{"compound": "wadsleyite (Mg2SiO4)", "space_group": "Imma, #74", "system": "under an applied pressure of 20 GPa", "method": "DFT (r2SCAN)", "unit cell dimension a [angstrom]": 5.536, "unit-cell parameter b [angstrom]": 11.12, "c-axis lattice parameter [angstrom]": 7.929, "crystallographic density Dx [g/cm³]": 3.830, "mean nearest-neighbour (NN) spacing [angstrom]": 1.741, "distance from oxygen to the closest atom in its first coordination shell [angstrom]": 1.609, "expt.": "Mg2SiO4 (Imma): a = 5.7, b = 11.438, c = 8.257 Å (diffraction, on the paper's own axes); Mg2SiO4 (wadsleyite, Imma) at ambient pressure: density = 3.47 g/cm³"}
{"compound": "Cu2KRb3Sb2", "space_group": "Pm, #6", "system": "uniaxially strained by -3.6% along [100], zero transverse strain", "method": "DFT (r2SCAN)", "mean nearest-neighbour (NN) spacing [angstrom]": 3.026, "distance from potassium to the closest atom in its first coordination shell [angstrom]": 3.555, "first-shell K bond distance (max.) [angstrom]": 4.556}
{"compound": "Sn4CaSr", "space_group": "P2/m, #10", "method": "hybrid DFT (HSE06)", "remark": "doubtful: it includes the strain energy of another functional's geometry", "formation energy per atom [eV atom⁻¹]": -0.48}
{"compound": "Ga5In3Se5S3", "space_group": "P3m1, #156", "system": "under biaxial strain of -0.75% in the (0001) plane", "method": "rev-vdW-DF2", "conduction-band effective mass [mₑ]": 0.12}
{"compound": "In3Ni2", "space_group": "P-3m1, #164", "system": "+2.4% [0001] uniaxial strain", "method": "DFT (r2SCAN)", "unit cell dimension a [angstrom]": 4.353, "c-axis lattice parameter [angstrom]": 5.444, "crystallographic density Dx [g/cm³]": 8.586, "mean nearest-neighbour (NN) spacing [angstrom]": 2.653, "distance from indium to the closest atom in its first coordination shell [angstrom]": 2.630, "first-shell In bond distance (max.) [angstrom]": 3.160, "expt.": "unstrained In3Ni2 (δ', D5_13, P-3m1): a = 4.39, c = 5.3 Å"}
{"compound": "B2 PdMn", "system": "under biaxial strain of -1.2% in the (001) plane", "method": "OFR2", "remark": "not the ground state", "total magnetic moment per atom [μ_B/atom]": 2.24}
{"compound": "SnCuPd2", "space_group": "Pmmn, #59", "method": "WC", "remark": "doubtful: it includes the strain energy of another functional's geometry", "relative energy E_rel (reference: Pmma structure) [meV/atom]": -54.09}
{"compound": "BaSrLa2N2O2", "space_group": "R3m", "system": "R3m order with 40% unlike pairs", "method": "DFT (r2SCAN)", "cell volume per atom [Å^3/atom]": 19.0}
{"compound": "AlAu6La2", "space_group": "P-3m1, #164", "system": "-0.8% [0001] uniaxial strain", "method": "MACE-MPA-0 (machine-learned potential)", "E_strain [meV/atom]": 0.199, "longitudinal stress in uniaxial tension (+) or compression (−) [GPa]": -0.366}
{"compound": "chalcopyrite ZnSiP2", "space_group": "I-42d", "system": "-2.4% biaxial strain in the (110) plane", "method": "hybrid DFT (HSE06)", "calculated bandgap [eV]": 1.67, "expt.": "unstrained ZnSiP2 (I-42d): band gap = 2.14 eV (124 K, pseudodirect or indirect, weak, E perpendicular to c, possibly defect-related, absorption)"}
{"compound": "AlCo3Rh3Ta", "space_group": "Amm2, #38", "system": "[001], [010] shear strain component = +2.25%", "method": "DFT (LDA)", "calculated bandgap [eV]": 0.00}
{"compound": "NiFe3N4", "space_group": "P-43m, #215", "method": "DFT (r2SCAN)", "electronic density of states near the Fermi level (within about 0.2 eV) [states/eV per atom]": 0.590}
{"compound": "Mg2Pt9Ru", "space_group": "P4/mmm", "method": "DFT (r2SCAN)", "bulk elastic modulus [GPa]": 229}
{"compound": "SmPt2Zn2", "space_group": "P4/mmm", "system": "+0.8% biaxial strain in the (110) plane", "method": "DFT (r2SCAN)", "electronic density of states near the Fermi level (within about 0.2 eV) [states/eV per atom]": 0.872, "spin polarization ratio near the Fermi energy [%]": 59.80, "mean in-plane normal stress in the tension-positive convention [GPa]": 0.986}
{"compound": "MnMg2PN4", "space_group": "Fmm2, #42", "method": "HISS", "total magnetic moment per atom [μ_B/atom]": 0.00}
{"compound": "TiW2Al5", "space_group": "P4/mmm", "system": "-0.5% uniaxial strain along [110]", "method": "DFT (r2SCAN)", "electronic density of states near the Fermi level (within about 0.2 eV) [states/eV per atom]": 0.525, "E_strain [meV/atom]": 0.354, "longitudinal stress in uniaxial tension (+) or compression (−) [GPa]": -1.363}
{"compound": "InKS", "space_group": "Cmcm, #63", "method": "PET-MAD-S 1.6 (machine-learned potential)", "bulk elastic modulus [GPa]": 31}
{"compound": "Ni3CoFe2", "space_group": "P2/m, #10", "method": "optB88-vdW+SOC", "electronic density of states near the Fermi level (within about 0.2 eV) [states/eV per atom]": 0.803, "largest atomic spin magnetic moment [μ_B]": 2.613, "max. abs. orbital moment on a single atom [μ_B]": 0.076}
{"compound": "SbNiF6", "space_group": "R-3", "system": "at 4.5 GPa", "method": "DFT (r2SCAN)", "reflectivity at 589 nm [%]": 20.90, "real part of the complex refractive index at 589 nm": 2.058, "extinction coefficient k at 589 nm": 1.028, "real part of the complex refractive index at 193 nm": 1.605, "extinction coefficient k at 193 nm": 0.562}
{"compound": "Pt2MoSe5Te", "space_group": "Cm, #8", "system": "+0.75% [010] uniaxial strain", "method": "PBE0", "calculated bandgap [eV]": 1.01}
{"compound": "Pb2Hf2ZrO8", "space_group": "C2/m", "method": "HSE06+BSE", "median optical excitation energy [eV]": 6.614}
{"compound": "Bi2STe2", "space_group": "Cm, #8", "method": "r2SCAN+D3(BJ)", "formation energy per atom [eV atom⁻¹]": -0.25}
{"compound": "OsBe4Ge", "space_group": "F-43m, #216", "system": "at the lattice parameters of Be4FeGe", "method": "DFT (r2SCAN)", "mean nearest-neighbour (NN) spacing [angstrom]": 2.217, "average distance from the Os site to its 16 nearest neighbors [angstrom]": 2.488}
{"compound": "Pd9Fe2Hf", "space_group": "P4/mmm, #123", "system": "under biaxial strain of +2% in the (110) plane", "method": "DFT-PBEsol", "perpendicular strain ε⊥ along the (110) normal [%]": -1.482}